1. Nb3C3Sb (space group R3m): r²SCAN heat of formation -0.2 eV atom⁻¹
2. Bi1 C1 (space group #164), spin-paired calculation: r²SCAN+rVV10 volume 23 Å^3/atom
3. Cr1 Lu3 Pr3 Sb1 Te1 (space group #58): r²SCAN (remark: 4f moments left out; the magnetic order is undecided) magnetic moment per atom 0.0 μB/atom
4. La1 O24 Sr7 Ti2 V6 (space group #166), double counting: following, bands: r2scan, kelvin: 600: r²SCAN+DMFT at 600 K, paramagnetic gap in the paramagnetic DMFT spectral function 0.0 eV
5. W2O5 (tungsten(V) oxide) (space group #8): r²SCAN+U energy gain ΔE of the spin-spiral (SS) state vs. the lowest collinear state 1.1 meV per magnetic atom, spin rotation per unit length along the spiral propagation direction 160 ° per nm, spin-spiral period 23 Å, angle away from parallel or antiparallel alignment for the spiral's nearest rotating spins 86 degrees
6. Ca1 Mg1 Te2 (space group #166): r²SCANh heat of formation -1.5 eV atom⁻¹
7. Cu5 O4 Y1 (space group #13): r²SCAN+rVV10 heat of formation -1.3 eV atom⁻¹
8. Mn2P (dimanganese phosphide) (space group #225), (111)-oriented surface: r²SCAN WF 3.1 eV
9. KNa2P (space group Fm-3m): HSE06 volume deformation potential aV of the smallest direct HSE06 gap -5.74 eV
10. Ag1 F12 Ga2 Mg2 N1 O1 (space group #8), (010)-oriented surface: r²SCAN specific surface energy 0.8 J m⁻²
11. Ca1 Cu1 Ge2 O6 (space group #15): r²SCAN+U volume 12 Å^3/atom; vs experiment: Ca1 Cu1 Ge2 O6 (P21/c): volume 11.71 Å³/atom (150 K, diffraction)
12. O6 Tl2 U1 (space group #150): r²SCAN+rVV10 magnetic moment per atom 0.0 μB/atom
13. Na3Ni7Al6O24 (space group Amm2): r²SCAN mass density 3.90 g/cc, formation energy with respect to competing phases 67 meV atom⁻¹, cohesive energy per atom 5.06 eV atom⁻¹
14. C3 Hf2 Ti2 (space group #12), (001)-oriented surface: r²SCAN specific surface energy 2.3 J m⁻²
15. Cu1 O4 V1 Zn1 (space group #146): r²SCAN+U+rVV10 magnetic moment per atom 0.0 μB/atom
16. Sb1 Te2 (space group #12), spin-paired calculation: r²SCAN+rVV10 heat of formation 0.0 eV atom⁻¹